Within r2SCAN, ordered InSe$_{0.5}$S$_{0.5}$ [#31] is found to have a volume per atom of 26.4 A^3/atom. TiO$_2$ (titania) [#154] (+0.8% equibiaxial strain in (0001)) was studied in r2SCAN, where its volume per atom equals 19.8 A^3/atom. Experiment gives unstrained TiO2 (P42/mnm) a volume of 10.41 Å³/atom (diffraction). Within Tersoff (force field), Ge3Si7 [Cm] is found to have a volume per atom of 20.8 A^3/atom. Within vdW-DF-C09, LiSbOSe [R3m] is found to have a volume per atom of 17.3 A^3/atom. Pd2Ni2SiGe3 [Pm] (-2% biaxial strain in the (001) plane) was studied in PBEsol, where its volume per atom equals 14.0 A^3/atom. SO6I2 [C2/c] was studied in PET-OMat-S+D3(BJ) (machine-learned potential), where its volume per atom equals 16.6 A^3/atom. zinc-blende AlAs [F-43m] (-1% biaxial strain in the (001) plane) was studied in GFN1-xTB (tight binding), where its volume per atom equals 21.5 A^3/atom. Measurements on unstrained AlAs (F-43m) find a volume of 22.67 Å³/atom (diffraction). Within r2SCAN, OsZr [#221] is found to have a volume per atom of 17.5 A^3/atom. Measurements on OsZr (Pm-3m) find a volume of 17.37 Å³/atom (diffraction). Si$_3$GeSn$_2$ [#44] (-1% uniaxial strain parallel to [010]) was studied in PBEsol, where its volume per atom equals 24.8 A^3/atom. Within PBE, NbPbO$_3$ [#221] is found to have a volume per atom of 13.5 A^3/atom. HgB$_2$TiO$_6$ [#148] (-1.5% equibiaxial strain in (0001)) was studied in MACE-MPA-0 (machine-learned potential), where its volume per atom equals 10.7 A^3/atom. Within PBEsol, CoMnNa$_2$As$_2$ [#115] (+0.8% equibiaxial strain in (110)) (remark: doubtful) is found to have a volume per atom of 17.8 A^3/atom. Within PBEsol, CuAuBi$_2$S$_4$ [#6] (-1.5% equibiaxial strain in (001)) is found to have a volume per atom of 22.0 A^3/atom. Within SevenNet-l3i5 (machine-learned potential), H$_4$CuO$_2$Cl$_2$ [#12] (remark: not the ground state; doubtful: it relaxed to a cell whose proportions differ from the given one's by over 8%) is found to have a volume per atom of 14.6 A^3/atom. As measured, H4CuO2Cl2 (Pmna) has a volume of 12.24 Å³/atom (100 K, diffraction). Within AM05, SnGe [P63mc] is found to have a volume per atom of 28.9 A^3/atom. ordered GaTe$_{0.5}$Se$_{0.5}$ [#187] (at p = 1 GPa) was studied in PET-OMat-S+D3(BJ) (machine-learned potential), where its volume per atom equals 26.3 A^3/atom. Al$_2$GaPAs$_2$ [#119] was studied in PBE, where its volume per atom equals 22.7 A^3/atom. Within rVV10, WHfSe$_2$Te$_2$ [#156] is found to have a volume per atom of 26.1 A^3/atom. Hf2ZrTaSi4 [Pmmm] (at 12 GPa) was studied in MACE-MPA-0 (machine-learned potential), where its volume per atom equals 15.9 A^3/atom. Within PBEsol, AlIn$_2$Sb$_3$ [#156] is found to have a volume per atom of 32.6 A^3/atom. VTaO$_5$ [#62] was studied in PBE+U, where its volume per atom equals 17.1 A^3/atom. When it is measured, the volume is 16.19 Å³/atom (diffraction). TiWSe$_2$Te$_2$ [#187] was studied in PBE+D3(BJ), where its volume per atom equals 22.4 A^3/atom. Ni$_2$PtCo$_2$ [#166] (+0.8% equibiaxial strain in (0001)) was studied in PBEsol, where its volume per atom equals 11.8 A^3/atom. Within PBEsol, Cd$_2$SrCO [#156] is found to have a volume per atom of 17.4 A^3/atom. Pt$_2$Cu$_3$La [#191] (-1.6% uniaxial strain parallel to [1-100]) was studied in PBEsol, where its volume per atom equals 16.3 A^3/atom. ordered Al$_{0.5}$Ga$_{0.5}$P [#115] was studied in GFN1-xTB (tight binding), where its volume per atom equals 21.9 A^3/atom. Within PET-OMat-S (machine-learned potential), ZnCd$_2$MgS$_4$ [#156] (+2% uniaxial strain parallel to [1-100]) is found to have a volume per atom of 24.0 A^3/atom. Within PBEsol, NbZrHfN$_3$ [#44] is found to have a volume per atom of 11.2 A^3/atom. Within PBE+D3(BJ), Sb4Al2P3As3 [P3m1] (at 2 GPa) is found to have a volume per atom of 25.7 A^3/atom. BaSrSb4O12 [P2/m] (+0.75% uniaxial strain along [100]) was studied in MACE-MPA-0 (machine-learned potential), where its volume per atom equals 15.8 A^3/atom. Sc4O4TeSe [Cmmm] was studied in SevenNet-l3i5 (machine-learned potential), where its volume per atom equals 16.2 A^3/atom. Within PBE, chalcopyrite copper indium selenide is found to have a volume per atom of 25.5 A^3/atom. When it is measured, the volume is 24.30 Å³/atom (293 K, diffraction).